formula  space group  case  expt.  method  remark  result
TaV₅  P-3m1  -  -  HSE06  doubtful: it includes the strain energy of another functional's geometry  enthalpy of formation 0.04 eV per atom
Ag₂ZnSiSe₂Te₂  C2  -1% uniaxial strain parallel to [100]  -  PBEsol  -  atomic volume 26.0 Å^3/atom
TaIr  Pmma  -  -  v2-sregTM  -  electronic density of states near the Fermi level (within about 0.4 eV) 0.762 states/eV per atom
Ge₁₀Sn₃SiC₂  Cm  +1.2% uniaxial strain parallel to [010]  -  r²SCAN  -  atomic volume 21.7 Å^3/atom
H₆SeSBr₂  R3m  -  -  HSE06+D3  -  unit-cell parameter a 5.550 angstrom; unit cell dimension c 18.53 angstrom; crystallographic density D_x 2.791 g/cm^3; mean nearest-neighbour distance 1.608 angstrom; minimum first-shell coordination distance d_min of Br 2.226 angstrom; maximum distance from Br to its first-shell neighbors 2.266 angstrom
D022 NbNi₃  -  +2% uniaxial strain parallel to [001]  unstrained NbNi3 (I4/mmm): volume 12.14 Å³/atom (diffraction)  PET-OMat-S (machine-learned potential)  -  atomic volume 12.5 Å^3/atom
Mg2AuInS4  I-42m  +3% biaxial strain in the (001) plane, other dimensions held  -  TASK  -  calculated VBM–CBM gap 2.26 eV
La₂FeTe  R-3m  -  -  WC  -  magnetization M 0.33 μ_B/atom
Mn₃PtN  P-4m2  -  -  optB88-vdW  -  electronic density of states near the Fermi level (within about 0.4 eV) 0.826 states/eV per atom; highest spin moment of any atom 2.875 μ_B
V₁₁Co  Immm  -1.2% uniaxial strain parallel to [001]  -  PET-OMat-S (machine-learned potential)  -  E_strain 0.350 meV per atom; uniaxial stress (tension positive) -0.712 GPa
Nb₂W₂S₇Te  P3m1  -  -  rev-vdW-DF2  -  electronic density of states near the Fermi level (within about 0.4 eV) 0.439 states/eV per atom
Hf₄VCN₄  I4mm  -  -  r²SCAN  -  crystallographic density D_x 12.30 g/cm^3; mean nearest-neighbour distance 2.184 angstrom; unit-cell parameter a 3.166 angstrom; unit cell dimension c 22.44 angstrom; average V-site bond length (6 nearest neighbors) 2.221 angstrom
Ni₇Ag₂  P-62m  -  -  EAM (force field)  -  bulk elastic modulus 129 GPa
Hf₂V₃Co  R-3m  external pressure of 15 GPa  -  r²SCAN  -  atomic volume 14.3 Å^3/atom
Ni₂OCl₂  Fddd  at the lattice parameters of Cu₂OCl₂  -  PBEsol  -  mean nearest-neighbour distance 2.039 angstrom; average Ni-site bond length (2 nearest neighbors) 1.952 angstrom
SrTe₃  P-42₁m  -  -  LDA  -  enthalpy of formation -0.83 eV per atom